## Pd7Mn3 in C2/m
r2SCAN+rVV10 results
formation energy per atom: -0.41 eV atom⁻¹

## Ti3MgN4 in Cmmm
linear response in r2SCAN results
electron-phonon coupling parameter λel-ph: 0.608

## CuY5S4 in C2/m
HSE06 results
formation energy per atom: -1.78 eV atom⁻¹

## Ca2SBr2 in P-3m1
r2SCAN+rVV10 results
largest principal value of the r2SCAN BTE lattice thermal conductivity tensor at 300 K: 6.04 W m-1 K-1

## Y4AsSe3 in I4/mmm
r2SCAN results
calculated density: 5.75 g/cc
decomposition energy (negative if stable): 2 meV per atom
cohesion energy: 5.37 eV atom⁻¹
N(EF): 0.40 per eV per atom

## Bi2Se2S in R-3m
strained cells' stresses (r2SCAN+D4) results
AMSET input longitudinal modulus: 57 GPa

## rock salt yttrium antimonide in Fm-3m
the bands' velocities (r2SCAN, with PBEsol's spin-orbit correction) results
ħω_p (r2SCAN, incl. any SOC correction): 2.05 eV

## Hf3Ba4O10 in I4/mmm
r2SCAN results
highest Γ-point phonon frequency without LO–TO splitting: 709 cm⁻¹
Raman scattering efficiency of the strongest peak in the 120–400 cm⁻¹ range: 18.3 10⁻⁹ per cm and steradian
area of the most intense Raman band in the 120–400 cm⁻¹ range as a percentage of the full-spectrum area: 21 %
combined scattering efficiency of all Raman peaks from 120 to 400 cm⁻¹ (longitudinal optical phonons omitted): 38.5 10⁻⁹ per cm and steradian

## HfBe2 in P6/mmm
PBEsol results
calculated density: 8.48 g/cc
decomposition energy (negative if stable): 20 meV per atom
N(EF): 0.54 per eV per atom
expt.: density 8.322 g/cm³ (X-ray density)

## AlZn4Ag5 in P4/mmm
r2SCAN results
bulk modulus B0: 109 GPa

## Nb5Sr2O9 in P4/mmm
r2SCAN, from the optical spectrum results
intraband plasma frequency: 3.09 eV

## HfRb2Te3O12 in R-3m, temperature: 300
r2SCAN results
largest principal value of the r2SCAN BTE lattice thermal conductivity tensor at 300 K: 2.64 W m-1 K-1
r2SCAN-BTE orientationally averaged lattice thermal conductivity at 300 K in the isotopically pure limit: 2.40 W m-1 K-1
four-phonon (4ph) share of scattering among the phonons responsible for heat transport at 300 K from the Peierls–Boltzmann equation in r2SCAN: 23.6 %
phonon mean free path at which the normalized cumulative κL reaches 0.5 (BTE with r2SCAN, T = 300 K): 5.2 nm
r2SCAN phonon thermal conductivity in the a direction at 300 K from Boltzmann transport theory: 2.64 W m-1 K-1
phonon thermal conductivity along b at 300 K from r²SCAN Boltzmann transport calculations: 2.64 W m-1 K-1

## tetragonal thallium indium ditelluride (110)
r2SCAN results
remark: may be polar
E_surf: 0.45 J/m^2

## MgCuAs in Pnma
Boltzmann equation in r2SCAN results
fraction of the phonon thermal conductivity carried by interband tunneling at 300 K (r2SCAN BTE): 27.00 %
ratio of the largest to the smallest principal lattice thermal conductivity at 300 K calculated with r2SCAN: 1.13
smallest principal value of the lattice thermal conductivity tensor at 300 K calculated with the r²SCAN functional: 1.11 W m-1 K-1
mean phonon Γ/ω (r2SCAN, 300 K): 5.7 %
BTE-calculated mean phonon thermal conductivity κph at 300 K using the r²SCAN functional: 1.18 W m-1 K-1

## GaZn2O2N in Cmc21
HSE06 results
formation energy per atom: -1.21 eV atom⁻¹

## Hf3BN2 in Cmcm
r2SCAN results
formation energy per atom: -1.56 eV atom⁻¹

## Tl3HgEr5 (11-22) in P63/mcm
r2SCAN results
E_surf: 1.09 J/m^2

## AgCuZnSnSe4 in I-4
HSE06 results
calculated band-gap energy: 0.88 eV
expt.: AgCuZnSnSe4 (alloy, I-4): band gap 1.12 eV (film)

## zinc germanate in Pnma
HSE06 results
phonon thermal conductivity in the direction of highest conductivity at 300 K from HSE06 Boltzmann transport calculations: 14.59 W m-1 K-1

## ordered CdSe0.5S0.5 in P3m1
HSE06 results
calculated Eg^dir: 1.73 eV
calculated energy gap including spin-orbit interaction: 1.62 eV

## ordered Cs1.5Na0.5S in Ibam
HSE06 results
calculated Eg^dir: 3.11 eV

## CuMg2InS4 in Pmn21
HSE06 results
net magnetic moment μ: 0.00 μB/atom

## CdPd5P in P4/mmm
r2SCAN results
volume: 15.5 Å³ per atom

## CeBa3S7 in Imm2
r2SCAN+rVV10 results
r2SCAN phonon thermal conductivity in the a direction at 300 K from Boltzmann transport theory: 2.67 W m-1 K-1
phonon thermal conductivity along b at 300 K from r²SCAN Boltzmann transport calculations: 2.45 W m-1 K-1
r2SCAN BTE lattice thermal conductivity along c at 300 K: 1.87 W m-1 K-1
phonon mean free path at which the normalized cumulative κL reaches 0.5 (BTE with r2SCAN, T = 300 K): 36.5 nm
r2SCAN-BTE orientationally averaged lattice thermal conductivity at 300 K in the isotopically pure limit: 2.34 W m-1 K-1
four-phonon (4ph) share of scattering among the phonons responsible for heat transport at 300 K from the Peierls–Boltzmann equation in r2SCAN: 6.3 %

## Zr4MgC3 in R-3m
isotropic Eliashberg theory in r2SCAN results
Tc (isotropic Migdal–Eliashberg): 0.0 K

## Cd2HgTe3 in Cmc21
r2SCAN+rVV10 results
net magnetic moment μ: 0.00 μB/atom

## NbTiB4 in Immm
PBEsol results
phonon contribution to the resistivity at T = 300 K along the best-conducting axis: 5.10 micro-ohm cm
resistivity anisotropy ρ_max/ρ_min: 1.13
resistivity due to phonon scattering at 77 K, calculated with Ziman's formula: 0.22 micro-ohm cm
phonon-limited TCR at 300 K: 0.512 % per K
Drude relaxation time at 300 K: 20.9 fs
Drude plasma frequency ωp from PBEsol: 6.61 eV

## LaInO in P4/nmm, (201) surface
r2SCAN results
E_surf: 0.61 J/m^2

## Ca7Ge3N2 in Cmmm
r2SCAN results
net magnetic moment μ: 0.00 μB/atom

## Ni3Fe2 in I4/mmm
r2SCAN results
direction-averaged CLTE at 300 K (full QHA with r2SCAN): 13.0 ×10⁻⁶ K⁻¹
absolute ratio of negative- to positive-Grüneisen mode contributions to thermal expansion at 300 K, calculated with r²SCAN: 0.00 %

## ScLu3 in P63/mmc
PBEsol results
bulk modulus B0: 51 GPa

## Al3AgY2 in Cm, wavelength: 633, thickness: 10
PBEsol results
minimum principal-axis plasma energy ħω_p,min: 2.90 eV
intermediate principal plasma energy normalized to the largest: 0.81
optical reflectivity at a wavelength of 633 nm: 50 %
negative of the ratio of the real to the imaginary part of the permittivity at 633 nm: 0.00
color coordinate L*: 75
a* (redness/greenness): 0.00